DFT results

ZrFe₄Ge₂ (space group P4₂/mnm, no. 136); MACE-MPA-0 (machine-learned potential); enthalpy of formation: -0.29 eV/atom
Ta2VN3 (space group R32); LAK; V/N: 10.4 Å3/atom
ZrPdIn₂ (space group P4/mmm, no. 123), (110) facet, 9.1 Å film; MVS; work function: 4.17 eV
Ca₃In₃Sn₂ (space group Cmcm, no. 63), (001) facet, 16.3 Å film; DFT-r2SCAN; average nearest-neighbor distance: 3.080 Å; film thickness t from the outermost nuclear positions: 15.06 Å; shortest interatomic distance d_min: 2.917 Å
RbNaCdO₂ (space group C2/c, no. 15); DFT-PBEsol; lowest zone-center optical phonon frequency (negative if imaginary): 30.61 cm^-1
CoSe, two-dimensional crystal; SOGGA; work function: 4.32 eV
TlSbSe2 (space group P1), neutral Sb-on-Tl antisite (site 1 of 2), 32-atom cell, from the pure elements; PET-MAD-S 1.6 (machine-learned potential); defect formation energy: 1.56 eV
ScInS₃, Sc-site La in a sheet, 1 in 4; DFT-r2SCAN (remark: doubtful); EA: 4.37 eV
Pd₂AuCuSn₄ (space group P3̄m1, no. 164); DFT-HSE06 (remark: doubtful: it includes the strain energy of another functional's geometry); enthalpy of formation: -0.37 eV/atom
trirutile Ta₂VO₆, Ta-site Pt, 1 in 8; DFT-HSE06 (remark: not the ground state); substitutional energy: 7.60 eV
Mg₂Zn₃Al₂ (space group C2/m, no. 12), (010) facet, 10.2 Å film; DFT-PBEsol; density of electronic states g(E) within roughly 0.2 eV on either side of the Fermi level: 0.427 states/eV per atom
Rb₂NiF₅ (space group P4/mmm, no. 123), neutral vacant Rb site, 32-atom cell; DFT (LDA) (remark: doubtful: the k-mesh, or the interpolation on it, may be too coarse); total spin magnetic moment of the cell: 0.500 μ_B; maximum spin magnetic moment on a single atom: 0.106 μ_B
CaMn₂NAs (space group Cmcm, no. 63), neutral As-on-N antisite defect, 30-atom cell, from the pure elements; SevenNet-0 (machine-learned potential); defect formation energy: 0.79 eV
Ba₂CaRuFe₂O₉ (space group P3̄m1, no. 164); HSEsol; density of electronic states g(E) within roughly 0.4 eV on either side of the Fermi level: 0.077 states/eV per atom; degree of spin polarisation around E_F: 97.28 %; maximum spin magnetic moment on a single atom: 3.886 μ_B
RbGeBr₂I (space group P2₁/m, no. 11), I-site Te, 1 in 6; DFT-HSE06 (remark: doubtful: it includes the strain energy of another functional's geometry); substitutional energy: 1.67 eV
RhZn₁₅ (space group P312, no. 149), neutral interstitial C atom, 48-atom cell; DFT-PBEsol; density of electronic states g(E) within roughly 0.4 eV on either side of the Fermi level: 0.244 states/eV per atom
Th₂NAsO (space group P2/m, no. 10); DFT-r2SCAN; V/N: 20.0 Å3/atom
scheelite-type ZrGeO₄; vdW-DF3-opt2; computed band-gap energy: 3.80 eV
TiNbGe₂Si₂ (space group C2, no. 5); MACE-MPA-0 (machine-learned potential); lowest zone-center optical phonon frequency (negative if imaginary): 132.1 cm^-1
In₆Ga₂Te₆SeS (space group P1, no. 1); DFT (LDA) (remark: doubtful: it includes the strain energy of another functional's geometry); enthalpy of formation: -0.30 eV/atom
CaB₂SnO₆ (space group R3̄, no. 148), neutral vacant B site, 40-atom cell; DFT-HSE06; computed highest occupied to lowest unoccupied eigenvalue gap: 2.435 eV; total spin magnetic moment of the cell: 3 μ_B; maximum spin magnetic moment on a single atom: 0.839 μ_B
HfSnS2Te2 (space group Imma), Sb substituting for Te, 1 in 8; PET-OMAD-S (machine-learned potential); substitutional energy: 1.20 eV
MgTiIrGa (space group F4̄3m, no. 216), (110) facet, 10.9 Å film; HSEsol+SOC; work function: 4.13 eV
Nb (space group Fd-3m); DFT-r2SCAN; V/N: 18.8 Å3/atom; vs observed: Nb (Im-3m): volume 18.56 Å³/atom (diffraction)
HfSn₃O₈ (space group P2, no. 3); OFR2; directionally averaged hole effective mass (harmonic mean): 2.417 m0
Y₂ScAg (space group P4/mmm, no. 123); HISS; density of electronic states g(E) within roughly 0.2 eV on either side of the Fermi level: 1.001 states/eV per atom; average electron speed at the Fermi level: 2.823 10⁵ m/s
LaY₂In (space group I4̄m2, no. 119), (100) facet, 4.8 Å film; vdW-DF-cx; density of electronic states g(E) within roughly 0.2 eV on either side of the Fermi level: 1.600 states/eV per atom
ordered HfSe₀.₅Te₁.₅ (space group P3̄m1, no. 164), neutral interstitial Hf, 36-atom cell, from the pure elements; SCAN+rVV10; defect formation energy: -0.13 eV
CaPtPdGa2 (space group P4/nmm), neutral Ga vacancy (5-fold site), 30-atom cell, from the pure elements; DFT-HSE06 (remark: doubtful: it includes the strain energy of another functional's geometry); defect formation energy: 1.67 eV
VSnO₂ (space group R3̄m, no. 166), Sn-site In, 1 in 7; DFT-PBEsol; substitutional energy: -0.29 eV
Zr3TaW8 (space group P3m1); DFT-PBEsol; bulk elastic modulus: 236 GPa
HgTeSe₂ (space group C2/m, no. 12), two-dimensional crystal, 5 layers; HSEsol; EA: 4.40 eV